compound, space group, case, experimental value, method, average volume per atom [A^3/atom]
Si2B7N9, R3m, -, -, DFT (PBE), 11.7
MgCd(BF4)F3, R-3, -, -, r2SCAN+rVV10, 11.6
lanthanum vanadium oxide La2V3O9, "P4/mmm, tetragonal", -, -, r2SCAN meta-GGA, 12.0
sodium cobalt nickel arsenide Na2Co3Ni9As7, "P-6, hexagonal", -, -, r2SCAN meta-GGA, 13.4
calcium iridium carbide Ca2IrC2, "Pnma, orthorhombic", -, -, r2SCAN meta-GGA, 17.0
manganese palladium fluoride Mn2PdF6, "P42/mnm, tetragonal", -, -, r2SCAN+U, 13.4
lanthanum fluoride LaF3, "I4/mmm, tetragonal", -, LaF3 (P-3c1): volume 13.80 Å³/atom (diffraction), r2SCAN meta-GGA, 12.3
mercury sulfide Hg3S2, "P3221, trigonal", -, -, HSE06+D3, 23.9
Gd2CSe, "R-3m, rhombohedral", -, -, DFT (PBE), 21.0
strontium europium cobalt arsenide SrEuCo4As4, "Cmmm, orthorhombic", -, -, r2SCAN meta-GGA, 17.6
calcium vanadium oxide Ca2V2O7, "C2/m, monoclinic", -, -, r2SCAN meta-GGA, 14.7
BeH2, I-42d, -, BeH2 (Ibam): volume 8.09 Å³/atom (diffraction), r2SCAN meta-GGA, 8.1
cesium lead chloride Cs2PbCl4, "I4/mmm, tetragonal", -, -, HSEsol, 38.4
Hf-Ni-Cu compound Hf4NiCu, "I422, tetragonal", -, -, DFT (PBE), 18.3
Gd-Ag-In compound Gd3Ag2In, "P-3m1, trigonal", -, -, r2SCAN meta-GGA, 25.3
Ge(SO4)2, P21/c, -, -, r2SCANh, 11.4
CsNaPb3F8, Pm-3m, -, -, DFT (PBE), 19.0
Ge5Sb2Te5, Cm, -, -, optB86b-vdW, 28.0
Ta-Ni compound Ta3Ni, "Pm-3n, cubic", -, -, DFT (PBE), 16.5
lithium titanium chloride LiTi2Cl6, "P-1, triclinic", -, -, r2SCAN+U+rVV10, 21.8
Li-Ni-Zn-Ga compound LiNiZnGa, "F-43m, cubic", -, -, r2SCAN meta-GGA, 12.3
copper zinc titanium sulfide Cu2ZnTiS4, "P-42m, tetragonal", -, -, r2SCAN meta-GGA, 19.0
Gd3O2NH2, "R3m, rhombohedral", -, -, DFT (PBE), 13.6
copper manganese iron telluride CuMnFeTe3, "Cc, monoclinic", -, -, r2SCAN meta-GGA, 28.0
wurtzite LiF, -, -, LiF (Fm-3m): volume 8.17 Å³/atom (diffraction), PBE0, 10.0
barium bismuth oxide Ba2Bi2O5, "P21/m, monoclinic", -, -, HSE06 hybrid DFT, 21.8
Na4BiAlO6, C2, -, -, r2SCAN meta-GGA, 11.5
lanthanum nickel boride LaNi2B3, "C2/m, monoclinic", spin-restricted, -, r2SCAN meta-GGA, 12.2
sodium copper selenide Na4Cu2Se3, "I4/mmm, tetragonal", -, -, HSE06 hybrid DFT, 22.2
barium manganese oxide BaMn2O4, "P21/c, monoclinic", -, -, r2SCAN+U+rVV10, 14.1
NaY2CuSn2, P3m1, -, -, DFT (PBEsol), 23.0
vanadium iodide VI3, "P-1, triclinic", -, -, r2SCAN+U+rVV10, 35.2